Computed values

Calculations on CsRbLi4Cl6 (C2/m) with r²SCAN yield a lattice constant a of 6.842 Å, a lattice constant b of 12.41 Å, a lattice constant c of 6.839 Å, a density of 2.666 g/cm³, a mean distance to the nearest neighbour of 2.562 Å and a β of the conventional cell of 100.3 °. Calculations on Sc2SnN (R-3m) with r²SCAN yield a lattice constant a of 3.298 Å, a lattice constant c of 21.64 Å, a density of 5.440 g/cm³ and a mean distance to the nearest neighbour of 2.451 Å. With HSE06, we obtain for CaCd2Zn2Te5 (R3m) (under uniaxial strain of +0.75% in the [0001] direction) a lattice constant a of 4.542 Å, a lattice constant c of 57.79 Å, a density of 4.987 g/cm³, a mean distance to the nearest neighbour of 2.760 Å, a shortest distance from Ca to its first shell of neighbours of 2.977 Å and a longest distance from Ca to its first shell of neighbours of 3.129 Å. Calculations on ordered KCuSe0.25S0.75 (Imm2) ((010) in-plane biaxial strain of -2.4%) with HSE06 yield a lattice constant a of 3.955 Å, a lattice constant b of 19.35 Å, a lattice constant c of 6.859 Å, a density of 3.706 g/cm³, a mean distance to the nearest neighbour of 2.610 Å and a shortest distance from Cu to its first shell of neighbours of 2.210 Å. Calculations on Sc2O2Se (P-3m1) with r²SCAN yield a lattice constant a of 3.580 Å, a lattice constant c of 6.451 Å, a density of 4.660 g/cm³ and a mean distance to the nearest neighbour of 2.264 Å. As measured, unstrained Fe3Sn (P63/mmc) has a = 5.462, c = 4.354 Å (powder X-ray diffraction). With r²SCAN, we obtain for hexagonal Fe3Sn ((0001) in-plane biaxial strain of +2.4%) a lattice constant a of 5.614 Å, a lattice constant c of 4.288 Å, a density of 8.123 g/cm³, a mean distance to the nearest neighbour of 2.573 Å, a shortest distance from Sn to its first shell of neighbours of 2.799 Å and a longest distance from Sn to its first shell of neighbours of 2.813 Å. Calculations on Al3B3As4Sb2 (P3m1) with r²SCAN yield a lattice constant a of 3.811 Å, a lattice constant c of 19.08 Å, a density of 4.543 g/cm³, a mean distance to the nearest neighbour of 2.289 Å, a shortest distance from Sb to its first shell of neighbours of 2.273 Å and a longest distance from Sb to its first shell of neighbours of 2.523 Å. Calculations on SnPtS2TeSe (C2/m) (under uniaxial strain of +2.4% in the [010] direction) with r2SCAN+D3(BJ) yield a lattice constant a of 11.66 Å, a lattice constant b of 7.735 Å, a lattice constant c of 8.387 Å, a density of 6.697 g/cm³, a mean distance to the nearest neighbour of 2.506 Å and a shortest distance from S to its first shell of neighbours of 2.397 Å. Calculations on Y2Fe2CSi2 (C2/m) with r²SCAN yield a lattice constant a of 10.53 Å, a lattice constant b of 3.913 Å, a lattice constant c of 6.734 Å, a density of 5.546 g/cm³, a mean distance to the nearest neighbour of 2.140 Å and a β of the conventional cell of 129.5 °. Calculations on Ti2Mo2C3 (C2/m) with r²SCAN yield a lattice constant a of 10.06 Å, a lattice constant b of 3.046 Å, a lattice constant c of 5.273 Å, a density of 6.785 g/cm³, a mean distance to the nearest neighbour of 2.095 Å and a β of the conventional cell of 101.5 °. With r²SCAN, we obtain for ordered YSc0.5In0.5N2 (Cmmm) a lattice constant a of 6.694 Å, a lattice constant b of 9.522 Å, a lattice constant c of 3.370 Å, a density of 6.085 g/cm³, a mean distance to the nearest neighbour of 2.333 Å and a shortest distance from Y to its first shell of neighbours of 2.377 Å. Calculations on CaMo2O5 (P2_1/m) ((100) in-plane biaxial strain of +1.5%) with r²SCAN yield a lattice constant a of 5.164 Å, a lattice constant b of 3.387 Å, a lattice constant c of 12.00 Å, a density of 4.935 g/cm³, a mean distance to the nearest neighbour of 1.943 Å and a shortest distance from Ca to its first shell of neighbours of 2.384 Å.